DFT results

| Compound | Symmetry | Method | Volume per atom [Å³/atom] | lab value |
|---|---|---|---|---|
| Li3W2N4 | R-3m | DFT (r2SCAN) | 10.5 | - |
| Cs$_4$Mg$_2$MoP$_4$ | P$\bar{4}$2m | DFT (r2SCAN) | 32.0 | - |
| CaThN2 | I41/amd | hybrid DFT (HSE06) | 16.6 | - |
| LaPdSb | P6$_3$/mmc | DFT (r2SCAN) | 25.6 | - |
| Ta4Zn3 | P6/mmm | DFT (r2SCAN) | 15.9 | - |
| FeCoSi | P$\bar{3}$m1 | DFT-PBE | 11.0 | - |
| P$_4$N$_4$Cl$_8$ | I$\bar{4}$ | r2SCAN+rVV10 | 21.6 | P4N4Cl8 (Pnma): volume 22.48 Å³/atom (120 K, diffraction) |
| NaCa$_2$Fe$_2$O$_5$ | P$\bar{1}$ | r2SCAN+U | 11.8 | - |